r²SCAN gives CdNa₂SiO₄ (space group I4̄2m, no. 121) a static dielectric constant of 5.7.
r2SCAN+rVV10, with HSE06's ε∞ gives GdTlK₂I₆ (space group C2, no. 5) a static dielectric constant of 6.4.
r2SCAN+U, with PBEsol+U's ε∞ predicts that TaCu₂GdSr₂O₈ (space group I4/mcm, no. 140) has a static dielectric constant of 50.5.
r2SCAN, with PBEsol+U's ε∞ predicts that Gd4Mo4O11 (space group Pbam) has a static dielectric constant of 19.0.
PBE0 predicts that HfSr₂O₄ (space group P4₂/ncm, no. 138) has a static dielectric constant of 19.6.
HSE predicts that ScHo₃O₆ (space group R3̄, no. 148) has a static dielectric constant of 12.4.
HSE gives SnLi₂TeO₆ (space group Pnn2, no. 34) a static dielectric constant of 14.5.
r2SCAN+U+rVV10, with HSE06's ε∞ predicts that α-MoMnO₄ has a static dielectric constant of 8.4. In experiments on MoMnO4 (C2/m), the static permittivity is 9.32 (polycrystal, 97% dense, microwave dielectric measurement).